Simulation summary

PBEsol run on GaP (gallium phosphide), (001) in-plane biaxial strain of +1.5% finished: Poisson's ratio from the Hill-averaged bulk and shear moduli = 0.230, longitudinal sound speed in the polycrystalline material = 6.009 km/s, shear sound speed (polycrystalline) = 3.559 km/s, Debye temperature from elastic constants = 429.2 K; vs measured: unstrained GaP (F-43m): Poisson's ratio = 0.31 (single crystal), longitudinal speed of sound = 6.32 km/s (298 K), transverse speed of sound = 3.75 km/s, Debye temperature = 436 K (calorimetric, low-temperature limit)
PBEsol run on w-boron nitride (space group P63mc, #186), (11-20) in-plane biaxial strain of +1.6% finished: Poisson's ratio from the Hill-averaged bulk and shear moduli = 0.106, longitudinal sound speed in the polycrystalline material = 15.69 km/s, shear sound speed (polycrystalline) = 10.42 km/s, Debye temperature from elastic constants = 1861 K; vs measured: unstrained BN (cubic, F-43m): Poisson's ratio = 0.12; unstrained BN (w-BN (wurtzite), P63mc): Debye temperature = 1460 K; unstrained BN (wurtzite, P63mc): longitudinal speed of sound = 16000 m/s (orientational average, inelastic X-ray scattering), transverse speed of sound = 11450 m/s (orientational average, inelastic X-ray scattering)
PBEsol run on elpasolite cesium silver bismuth chloride finished: Poisson's ratio from the Hill-averaged bulk and shear moduli = 0.350, longitudinal sound speed in the polycrystalline material = 3.165 km/s, shear sound speed (polycrystalline) = 1.520 km/s, Debye temperature from elastic constants = 163.0 K
PBEsol run on rock-salt barium telluride (space group Fm-3m, #225) finished: Poisson's ratio from the Hill-averaged bulk and shear moduli = 0.266, longitudinal sound speed in the polycrystalline material = 3.267 km/s, shear sound speed (polycrystalline) = 1.845 km/s, Debye temperature from elastic constants = 175.8 K
PBEsol run on half-Heusler InLiGe (space group F-43m, #216) finished: Poisson's ratio from the Hill-averaged bulk and shear moduli = 0.198, longitudinal sound speed in the polycrystalline material = 4.333 km/s, shear sound speed (polycrystalline) = 2.660 km/s, Debye temperature from elastic constants = 318.2 K
PBEsol run on half-Heusler PtHfGe finished: Poisson's ratio from the Hill-averaged bulk and shear moduli = 0.324, longitudinal sound speed in the polycrystalline material = 4.406 km/s, shear sound speed (polycrystalline) = 2.250 km/s, Debye temperature from elastic constants = 281.1 K
PBEsol run on fcc Ca (space group Fm-3m) finished: Poisson's ratio from the Hill-averaged bulk and shear moduli = 0.308, longitudinal sound speed in the polycrystalline material = 4.175 km/s, shear sound speed (polycrystalline) = 2.200 km/s, Debye temperature from elastic constants = 213.0 K; vs measured: Poisson's ratio = 0.305 (fcc (A1), 348 K), longitudinal speed of sound = 4.39 km/s, transverse speed of sound = 2.49 km/s, Debye temperature = 226 K (calorimetric, fit of Debye model to heat capacity)
LDA run on NaCl-type barium sulfide, 0.5 GPa finished: Poisson's ratio from the Hill-averaged bulk and shear moduli = 0.277, longitudinal sound speed in the polycrystalline material = 4.447 km/s, shear sound speed (polycrystalline) = 2.471 km/s, Debye temperature from elastic constants = 261.6 K
LDA run on CaCl2 (calcium chloride) (space group Fm-3m, #225) finished: Poisson's ratio from the Hill-averaged bulk and shear moduli = 0.346, longitudinal sound speed in the polycrystalline material = 5.253 km/s, shear sound speed (polycrystalline) = 2.550 km/s, Debye temperature from elastic constants = 299.2 K
PBEsol run on half-Heusler AlLiGe finished: Poisson's ratio from the Hill-averaged bulk and shear moduli = 0.163, longitudinal sound speed in the polycrystalline material = 6.225 km/s, shear sound speed (polycrystalline) = 3.951 km/s, Debye temperature from elastic constants = 497.3 K
PBEsol run on CsAu (cesium auride) (space group Pm-3m, #221), (110) in-plane biaxial strain of -1.2% finished: Poisson's ratio from the Hill-averaged bulk and shear moduli = 0.281, longitudinal sound speed in the polycrystalline material = 1.894 km/s, shear sound speed (polycrystalline) = 1.045 km/s, Debye temperature from elastic constants = 105.9 K; vs measured: unstrained CsAu (CsCl type, Pm-3m): Debye temperature = 72 K (4.2 K, from recoil-free fraction relative to metallic Au, at 1 bar, 197Au Mössbauer spectroscopy)
PBEsol run on rock-salt CsH (space group Fm-3m) finished: Poisson's ratio from the Hill-averaged bulk and shear moduli = 0.205, longitudinal sound speed in the polycrystalline material = 2.366 km/s, shear sound speed (polycrystalline) = 1.441 km/s, Debye temperature from elastic constants = 151.4 K
PBEsol run on B2 AgLi finished: Poisson's ratio from the Hill-averaged bulk and shear moduli = 0.365
LDA run on Ge (germanium) finished: Poisson's ratio from the Hill-averaged bulk and shear moduli = 0.218, longitudinal sound speed in the polycrystalline material = 5.056 km/s, shear sound speed (polycrystalline) = 3.037 km/s, Debye temperature from elastic constants = 355.9 K; vs measured: Poisson's ratio = 0.28, longitudinal speed of sound = 5.41 km/s, transverse speed of sound = 3.26 km/s, Debye temperature = 374 K
PBEsol run on zinc-blende ZnS (space group F-43m, #216) finished: Poisson's ratio from the Hill-averaged bulk and shear moduli = 0.307, longitudinal sound speed in the polycrystalline material = 5.466 km/s, shear sound speed (polycrystalline) = 2.883 km/s, Debye temperature from elastic constants = 358.1 K; vs measured: Poisson's ratio = 0.318 (isotropic average of measured elastic constants), longitudinal speed of sound = 5.31 km/s (sphalerite, mean value for mineral), transverse speed of sound = 2.776 km/s (295 K, Voigt-Reuss-Hill average of measured elastic constants), Debye temperature = 315 K (zincblende)
PBEsol run on rock-salt ZrC (space group Fm-3m) finished: Poisson's ratio from the Hill-averaged bulk and shear moduli = 0.210, longitudinal sound speed in the polycrystalline material = 8.308 km/s, shear sound speed (polycrystalline) = 5.035 km/s, Debye temperature from elastic constants = 709.3 K; vs measured: Poisson's ratio = 0.196 (cubic, 293 K, polycrystal average from single-crystal data), longitudinal speed of sound = 8.24 km/s (298 K), Debye temperature = 690 K (NaCl type, from elastic constants)
PBEsol run on rock-salt scandium nitride finished: Poisson's ratio from the Hill-averaged bulk and shear moduli = 0.191, longitudinal sound speed in the polycrystalline material = 9.979 km/s, shear sound speed (polycrystalline) = 6.165 km/s, Debye temperature from elastic constants = 905.2 K; vs measured: Debye temperature = 721 K
PBEsol run on VTa3C2 (space group P3m1, #156) finished: Poisson's ratio from the Hill-averaged bulk and shear moduli = 0.273, longitudinal sound speed in the polycrystalline material = 5.796 km/s, shear sound speed (polycrystalline) = 3.241 km/s, Debye temperature from elastic constants = 457.8 K
PBEsol run on MgO (magnesium oxide) finished: Poisson's ratio from the Hill-averaged bulk and shear moduli = 0.187, longitudinal sound speed in the polycrystalline material = 9.608 km/s, shear sound speed (polycrystalline) = 5.963 km/s, Debye temperature from elastic constants = 929.8 K; vs measured: Poisson's ratio = 0.18 (295 K, Voigt-Reuss-Hill average of measured elastic constants), longitudinal speed of sound = 9.692 km/s, transverse speed of sound = 6.04 km/s (rock salt, 293 K, Hill average of single-crystal constants, resonance), Debye temperature = 950 K (cubic, single crystal)
PBEsol run on NaCl-type cesium fluoride finished: Poisson's ratio from the Hill-averaged bulk and shear moduli = 0.318, longitudinal sound speed in the polycrystalline material = 2.883 km/s, shear sound speed (polycrystalline) = 1.488 km/s, Debye temperature from elastic constants = 166.9 K; vs measured: Poisson's ratio = 0.318 (Voigt-Reuss-Hill average of Haussühl's measured elastic constants), Debye temperature = 245 K
LDA run on rock-salt cesium chloride (space group Fm-3m, #225) finished: Poisson's ratio from the Hill-averaged bulk and shear moduli = 0.330, longitudinal sound speed in the polycrystalline material = 2.836 km/s, shear sound speed (polycrystalline) = 1.428 km/s, Debye temperature from elastic constants = 141.7 K; vs measured: CsCl (CsCl structure, Pm-3m): longitudinal speed of sound = 2.839 km/s (polycrystal, derived from elastic constants and density, VRH average); CsCl (CsCl type, Pm-3m): transverse speed of sound = 1.586 km/s (298 K, Hill average from single-crystal constants, ultrasonic pulse); CsCl (Pm-3m): Poisson's ratio = 0.27, Debye temperature = 175 K (from measurements near half the Debye temperature)
PBEsol run on ZnTe (zinc telluride), 1.5 GPa finished: Poisson's ratio from the Hill-averaged bulk and shear moduli = 0.313, longitudinal sound speed in the polycrystalline material = 3.919 km/s, shear sound speed (polycrystalline) = 2.044 km/s, Debye temperature from elastic constants = 226.4 K; vs measured: ZnTe (F-43m): Debye temperature = 225 K (from low-temperature elastic constants, on a single crystal); ZnTe (F-43m) at ambient pressure: Poisson's ratio = 0.3, longitudinal speed of sound = 3.8 km/s (298 K)
PBEsol run on B1 calcium sulfide finished: Poisson's ratio from the Hill-averaged bulk and shear moduli = 0.223, longitudinal sound speed in the polycrystalline material = 6.633 km/s, shear sound speed (polycrystalline) = 3.961 km/s, Debye temperature from elastic constants = 462.9 K
PBEsol run on YP (yttrium phosphide) (space group Fm-3m, #225) finished: Poisson's ratio from the Hill-averaged bulk and shear moduli = 0.221, longitudinal sound speed in the polycrystalline material = 6.215 km/s, shear sound speed (polycrystalline) = 3.719 km/s, Debye temperature from elastic constants = 437.4 K
PBEsol run on B3 zinc oxide finished: Poisson's ratio from the Hill-averaged bulk and shear moduli = 0.377, longitudinal sound speed in the polycrystalline material = 5.874 km/s, shear sound speed (polycrystalline) = 2.610 km/s, Debye temperature from elastic constants = 384.7 K; vs measured: ZnO (P63mc): longitudinal speed of sound = 6350 m/s, or 6.35 km/s, transverse speed of sound = 2.86 km/s (298 K), Debye temperature = 415 K; ZnO (zincite, P63mc): Poisson's ratio = 0.357 (polycrystal, 298 K, 99% dense, ultrasonic interferometry)
PBEsol run on AlB3N4 (space group P-43m, #215) finished: Poisson's ratio from the Hill-averaged bulk and shear moduli = 0.193, Vickers hardness (empirical model) = 36.83 GPa, longitudinal sound speed in the polycrystalline material = 13.65 km/s, shear sound speed (polycrystalline) = 8.419 km/s, Debye temperature from elastic constants = 1448 K
PBEsol run on rock-salt strontium selenide (space group Fm-3m, #225) finished: Poisson's ratio from the Hill-averaged bulk and shear moduli = 0.235, longitudinal sound speed in the polycrystalline material = 4.262 km/s, shear sound speed (polycrystalline) = 2.508 km/s, Debye temperature from elastic constants = 267.1 K
PBEsol run on elpasolite InNaK2F6 finished: Poisson's ratio from the Hill-averaged bulk and shear moduli = 0.276, longitudinal sound speed in the polycrystalline material = 4.576 km/s, shear sound speed (polycrystalline) = 2.547 km/s, Debye temperature from elastic constants = 336.8 K
PBEsol run on double perovskite cesium sodium bismuth chloride finished: Poisson's ratio from the Hill-averaged bulk and shear moduli = 0.281, longitudinal sound speed in the polycrystalline material = 2.989 km/s, shear sound speed (polycrystalline) = 1.649 km/s, Debye temperature from elastic constants = 173.2 K
r²SCAN run on rock-salt titanium carbide finished: Poisson's ratio from the Hill-averaged bulk and shear moduli = 0.204, longitudinal sound speed in the polycrystalline material = 10.32 km/s, shear sound speed (polycrystalline) = 6.296 km/s, Debye temperature from elastic constants = 955.7 K; vs measured: Poisson's ratio = 0.19 (bulk value), longitudinal speed of sound = 10.03 km/s (298 K), transverse speed of sound = 6.1 km/s (ceramic, 96% dense, pulse-echo ultrasonic), Debye temperature = 841 K
PBEsol run on NaI (sodium iodide) (space group Fm-3m, #225) finished: Poisson's ratio from the Hill-averaged bulk and shear moduli = 0.273, longitudinal sound speed in the polycrystalline material = 2.781 km/s, shear sound speed (polycrystalline) = 1.554 km/s, Debye temperature from elastic constants = 160.8 K; vs measured: Poisson's ratio = 0.272 (NaCl structure, polycrystal, 298 K, Voigt-Reuss-Hill average of single-crystal constants, from single-crystal elastic constants), longitudinal speed of sound = 2.72 km/s (298 K), transverse speed of sound = 1.518 km/s (NaCl structure, polycrystal, derived from elastic constants and density, VRH average), Debye temperature = 164 K (cubic, single crystal)
PBEsol run on 3C-SiC (space group F-43m), at 2 GPa finished: Poisson's ratio from the Hill-averaged bulk and shear moduli = 0.177, longitudinal sound speed in the polycrystalline material = 12.17 km/s, shear sound speed (polycrystalline) = 7.622 km/s, Debye temperature from elastic constants = 1151 K; vs measured: SiC (3C (β), F-43m) at ambient pressure: Poisson's ratio = 0.14; SiC (3C, F-43m) at ambient pressure: Debye temperature = 1200 K (quoted as acoustic-phonon Debye temperature, approximate); SiC (cubic, F-43m) at ambient pressure: longitudinal speed of sound = 11.2 km/s; SiC (phase not stated) at ambient pressure: transverse speed of sound = 7.74 km/s (ceramic, SiC-B grade, density 3.23 g/cm3)